CaZn₂N₂ in No. 164
functional: SCAN
volume per atom: 12.2 Å³/atom

δ-NaAsSe₂
functional: HSE06+D3
ΔHf: -0.61 eV/atom

B20 RuGe
functional: rVV10
volume per atom: 15.1 Å³/atom

cristobalite-type boron phosphate
functional: r²SCAN0
volume per atom: 10.4 Å³/atom
measured: volume = 10.38 Å³/atom (diffraction)

Ag₅SbS₄ in No. 36
functional: LDA
remark: it relaxed far from the starting structure
volume per atom: 18.9 Å³/atom
measured: volume = 20.80 Å³/atom (diffraction)

hcp hafnium
functional: LDA
longitudinal velocity of sound: 3.67 km s⁻¹
shear wave velocity: 1.94 km s⁻¹
Debye temperature θD: 234 K
measured: longitudinal speed of sound = 3.86 km/s (ultrasonic), transverse speed of sound = 2000 m/s, or 2 km/s (hcp), Debye temperature = 252 K (compiled low-temperature limit)

Ca(OH)₂ (calcium hydroxide) in No. 164
functional: LAK
unit-cell parameter a: 3.597 angstrom
c-axis length: 4.820 angstrom
measured: a = 3.593, c = 4.918 Å (hexagonal, powder, phase in biochar gasified at 600 C, XRD Rietveld refinement)

SrBi₂O₆ in No. 162
functional: r²SCAN0
calculated Eg: 4.07 eV
measured: optical gap = 2.0 eV (diffuse reflectance)

D03 triiron silicide
functional: optB86b-vdW
volume per atom: 10.8 Å³/atom
measured: volume = 11.24 Å³/atom (diffraction)

2H-tungsten diselenide in No. 194
functional: LAK
volume per atom: 22.3 Å³/atom
measured: volume = 20.26 Å³/atom (diffraction)

cubic Laves phase LaRu₂
functional: PBE0
ΔHf: -0.12 eV/atom

chalcopyrite silver indium sulfide
functional: optB88-vdW
unit-cell parameter a: 5.927 angstrom
c-axis length: 11.409 angstrom
measured: a = 5.828, c = 11.19 Å (chalcopyrite, L.T., 298 K)

full-Heusler Ru₂TiGe
functional: LDA
ΔHf: -0.72 eV/atom

trigonal magnesium bismuthide
functional: r2SCAN
energy of cohesion: 2.25 eV/atom

cubic thallium cadmium sulfate
functional: r²SCAN+D4
unit-cell parameter a: 10.303 angstrom
measured: a = 10.374 Å (diffraction)

spinel zinc chromite
functional: vdW-DF3-opt2
elastic tensor component C33: 258 GPa
elastic tensor component C44: 70.6 GPa
elastic tensor component C66: 70.6 GPa

ZnMn2O4 in I41/amd
functional: vdW-DF-cx
calculated minimum direct band gap: 0.84 eV
measured: band gap = 1.7 eV (spinel, p-type)

NH6AsO4 in I-42d
functional: PBE0
volume per atom: 9.7 Å³/atom
measured: volume = 9.53 Å³/atom (diffraction)

L21 Ni₂TiIn
functional: r²SCANh
unit-cell parameter a: 6.048 angstrom
measured: a = 6.099 Å (Cu2MnAl type)

columbite nickel niobate
functional: r²SCAN+D3
volume per atom: 11.0 Å³/atom
measured: volume = 11.09 Å³/atom (diffraction)

Cs₃Sb₂Br₉ (cesium antimony bromide) in No. 164
functional: r²SCAN+D4
volume per atom: 37.6 Å³/atom
measured: volume = 37.80 Å³/atom (diffraction)

rock-salt uranium monoxide
functional: r2SCAN
ΔHf: -2.58 eV/atom

manganese aluminate spinel
functional: r²SCAN+U
elastic tensor component C33: 273 GPa
elastic tensor component C44: 112 GPa
elastic tensor component C66: 112 GPa
measured: C44 = 124.9 GPa (single crystal, Brillouin scattering)

CoBr2 in P-3m1
functional: r²SCANh
bulk modulus B0: 17 GPa
measured: bulk modulus = 24.9 GPa

AgIO₃ (silver iodate) in No. 29
functional: revTPSS
remark: it relaxed far from the starting structure
unit-cell parameter a: 15.356 angstrom
lattice constant b: 7.165 angstrom
c-axis length: 5.694 angstrom
measured: a = 15.17, b = 7.265, c = 5.786 Å (diffraction, on the paper's own axes)

Li2GeO3 in Cmc21
functional: RPBE
remark: without LO-TO splitting
highest Γ-point phonon frequency: 750 1/cm

rock-salt magnesium oxide
functional: r²SCAN0
TO phonon wavenumber at the Brillouin zone centre: 414 1/cm
measured: zone-centre TO phonon = 401 cm⁻¹ (cubic)

Ruddlesden-Popper strontium orthotitanate, using the r²SCAN-relaxed structure
functional: LC-ωPBE
calculated Eg: 8.85 eV
measured: band gap = 3.25 eV (powder, photoelectrochemical photocurrent spectrum)

Tl₆SI₄ in No. 128
functional: rev-vdW-DF2
volume per atom: 37.2 Å³/atom
measured: volume = 36.69 Å³/atom (293 K, diffraction)

Ni₂SiO₄ (nickel orthosilicate) in No. 227
functional: r²SCANh
isotropic shear modulus: 113 GPa
Young's modulus (isotropic average): 291 GPa
Poisson's ratio (polycrystalline average): 0.291
elastic tensor component C11: 386 GPa
elastic tensor component C12: 155 GPa
elastic tensor component C13: 155 GPa
measured: shear modulus = 106 GPa (spinel, single crystal, 298 K), C11 = 366 GPa (spinel, single crystal, 298 K), C12 = 155 GPa (single crystal, 293 K, Brillouin spectroscopy); Ni2SiO4 (olivine, Pnma): Poisson's ratio = 0.29 (single crystal, 298 K, Hill average of single-crystal constants, Brillouin scattering)

L12 Fe₃Pt
functional: r2SCAN
ΔHf: -0.15 eV/atom

ThOSe in P4/nmm
functional: HSE06
volume per atom: 19.0 Å³/atom
measured: volume = 19.10 Å³/atom (diffraction)